Ga$_{2}$Se$_{2}$Te (space group I4$_{1}$md, tetragonal), biaxial ε$_{∥}$ = -1%, (100) plane by MACE-MPA-0 (machine-learned potential) -> mean atomic volume 29.6 A^3/atom; vs experimental value: unstrained Ga2Se2Te (I41md): volume 28.26 Å³/atom (diffraction)
GaAl4AsSb4 (space group Cm) by HSE06 -> theoretical electronic band gap 1.43 eV